First-principles data

crystal  space group  theory  bulk modulus [GPa]  experimental value
alpha-quartz BeF2  P3121, #152  r2SCAN meta-GGA  24  BeF2 (amorphous): bulk modulus 19 GPa (adiabatic)
ScCoSn  Pnma, #62  r2SCAN meta-GGA  88  -
Hf2TcOs  Fm-3m, #225  r2SCAN meta-GGA  218  -
Cs2Sn2O3  I213, #199  r2SCAN meta-GGA  22  -
Lu2CdS4  Fd-3m  r2SCAN meta-GGA  72  -
LiTi4N5  I4/m  r2SCAN meta-GGA  262  -
Zr3TiCu2  P4mm, #99  r2SCAN meta-GGA  118  -
Ni5Zn2Sb  Cmmm, #65  r2SCAN meta-GGA  168  -
ZrRh  Cmcm  r2SCAN meta-GGA  173  -
RbTl2In2  I4/mmm, #139  r2SCAN+rVV10  27  -
AgHg2AlS4  I-42m, #121  r2SCAN+rVV10  66  -
Bi3Sb  R-3m, #166  r2SCAN+rVV10  35  -
TiV2O7  Pa-3  r2SCAN meta-GGA  68  -
CdMnI4  C2/m, #12  r2SCAN+U+rVV10  19  -
Tl3Cu3Ta2S8  C2, #5  r2SCAN meta-GGA  19  -
spinel ZnCr2S4  -  r2SCAN meta-GGA  96  bulk modulus 96 GPa (300 K, synchrotron powder XRD in a diamond anvil cell with helium)
TiAg3  P4/nmm  DFT (PBEsol)  121  -
HfHS  R-3m, #166  r2SCAN+rVV10  54  -
Ti15OsSi16  Cm, #8  r2SCAN meta-GGA  159  -
Ag3GeTe4  Pm-3m, #221  r2SCAN+rVV10  67  -
Cs2AgNbS4  Fddd, #70  r2SCAN+rVV10  19  -
WMo4  C2/m, #12  r2SCAN meta-GGA  282  -
Pd5AuIn3  P63/mcm, #193  r2SCAN meta-GGA  141  -
BaCu2Sb2  P4/nmm, #129  r2SCAN meta-GGA  64  -
Hf2CuN  Cmcm  r2SCAN meta-GGA  181  -
perovskite Ti3AlC  -  r2SCAN meta-GGA  163  bulk modulus 140.4 GPa (powder)
RhIn3  P42/mnm, #136  r2SCAN+rVV10  93  -
Sc2BiSe  P63/mmc, #194  r2SCAN+rVV10  76  -
FeB2  Pnma, #62  r2SCAN+rVV10  331  -
YPd2Si  Pnma, #62  r2SCAN meta-GGA  136  -
Lu2Ni2GaGe3  Immm, #71  r2SCAN meta-GGA  116  -
ScRhGe  P-62m  r2SCAN meta-GGA  154  -